Simulation summary

Experimentally, Si3N4 (P63/m) has a formation enthalpy of -828 kJ/mol (powder, 298.15 K, fluorine combustion calorimetry).
Q: What does vdW-DF2 give for β-Si3N4 (P63 before optimization)?
A: The ΔE_f is -1.17 eV atom⁻¹.

Experiment gives SrZrO3 (I4/mcm) a = 5.85, c = 8.295 Å (tetragonal, high-temperature form, above 900 C) and a density of 5.3 g/cm³ (tetragonal perovskite, 1173 K, theoretical density).
Task: estimate the PBE result for tetragonal SrZrO3.
Answer: length of lattice vector a 5.809 Å, length of lattice vector c 8.396 Å, ρ_calc 5.317 g cm⁻³ and average nearest-neighbor distance ⟨d_NN⟩ 2.208 Å

Q: What does PBE give for tausonite (SrTiO3) (at a pressure of 2 GPa) (remark: doubtful)?
A: The directional harmonic mean hole mass ⟨1/m_h*⟩⁻¹ is 1.112 m_e.

Q: What does SevenNet-0 (machine-learned potential) give for CuZn3O4 [Imm2, #44] (remark: doubtful: it relaxed to a cell whose proportions differ from the given one's by over 8%)?
A: The cell volume per atom is 11.7 Å^3/atom.

Task: estimate the PBE result for ordered Hf0.5Zr0.5O2 [Pmmn, #59] (+0.8% (001) biaxial strain).
Answer: calculated direct band gap 4.148 eV

Task: estimate the r2SCAN result for Sb2Ga2PAs3 [R3m].
Answer: electronic DOS in a window of about ±0.2 eV centered on the Fermi energy 0.267 states/eV per atom

Q: What does HSEsol give for a sheet of Bi2ScIn3Sb2Te12 (-1.5% biaxial strain in its plane) (remark: doubtful)?
A: The valence band maximum below the vacuum level is 5.45 eV.

Q: What does r2SCAN give for LaPt4In [F-43m, #216] (+1% (001) biaxial strain)?
A: The electronic DOS in a window of about ±0.2 eV centered on the Fermi energy is 0.431 states/eV per atom.

Q: What does HSE06@PBE give for CdZn2O3 [I-4m2] (+1.5% biaxial strain in the (001) plane, other dimensions held)?
A: The calculated direct band gap is 1.699 eV.

Task: estimate the PBE result for FeO [F-43m, #216] (at the lattice parameters of FeN) (remark: doubtful).
Answer: degree of spin polarisation around E_F -45.51 %

Task: estimate the rigid-ion Morse (force field) result for MgZn2O3 [Cm, #8] (-1.6% (001) biaxial strain).
Answer: cell volume per atom 11.6 Å^3/atom

Q: What does PBE give for cubic perovskite KNiF3 [Pm-3m] (+1.2% uniaxial strain along [110])?
A: The total magnetic moment per atom is 0.00 μB per atom.

Task: estimate the PBE result for TaWMoN3 [R3] (-1.5% biaxial strain in the (0001) plane).
Answer: lowest optical phonon frequency at Γ (imaginary shown as negative) 165.6 cm^-1

Q: What does PBE+D3(BJ) give for 1T-PtSe2 [P-3m1] (-2.4% uniaxial strain along [1-100]) (remark: without LO-TO splitting)?
A: The highest-frequency Γ mode without LO–TO splitting is 220 cm^-1.

Task: estimate the EAM (force field) result for Ti3MoAl8 [Imm2].
Answer: K_0 56 GPa

Q: What does HSE06@PBE give for Ta3NbO10 [Pm] (+4.5% shear strain between [100] and [001])?
A: The calculated direct band gap is 4.654 eV.

Task: estimate the PBEsol result for Sn3Zr2TiO9 [Amm2, #38].
Answer: ρ_calc 5.923 g cm⁻³, average nearest-neighbor distance ⟨d_NN⟩ 2.004 Å, length of lattice vector a 3.987 Å, b-axis length 5.766 Å, length of lattice vector c 17.81 Å and Sn-site bond distance averaged over the first neighbor shell 2.416 Å

Q: What does RPBE give for a 2D sheet of CuSnO2 (+0.8% in-plane biaxial strain)?
A: The electronic DOS in a window of about ±0.2 eV centered on the Fermi energy is 0.345 states/eV per atom, the strain energy is 1.466 meV atom⁻¹ and the mean normal membrane stress (tension positive) is 0.721 N/m.

Task: estimate the MACE-MPA-0 (machine-learned potential) result for Hf2ZrGeSe8 [R3m, #160].
Answer: lowest optical phonon frequency at Γ (imaginary shown as negative) -55.83 cm^-1

Task: estimate the HSE06 result for Sr3ZrTi2O9 [P-3m1, #164] (under +0.75% shear between [11-20] and [0001]).
Answer: calculated bandgap 3.72 eV

Q: What does r2SCAN give for Sn4SeTe7 [P3m1] (on the lattice of W4SeTe7)?
A: The electronic DOS in a window of about ±0.4 eV centered on the Fermi energy is 0.634 states/eV per atom.

Task: estimate the MACE-MPA-0 (machine-learned potential) result for La2CuIn [P4/mmm, #123].
Answer: lowest optical phonon frequency at Γ (imaginary shown as negative) 56.62 cm^-1

Task: estimate the PBE result for Ni2B [I4/mcm, #140] ((110) plane strained biaxially by +2%, remaining dimensions unchanged).
Answer: average nearest-neighbor distance ⟨d_NN⟩ 2.153 Å, smallest first-neighbour distance of boron 2.144 Å and longest B–X distance (X = first-shell neighbor) 2.175 Å

When Fe (Fm-3m) is measured, the density is 7.65 g/cm³ (γ, fcc, high-temperature phase).
Task: estimate the PBE result for fcc Fe [Fm-3m] (remark: not the ground state; doubtful).
Answer: ρ_calc 8.671 g cm⁻³ and average nearest-neighbor distance ⟨d_NN⟩ 2.473 Å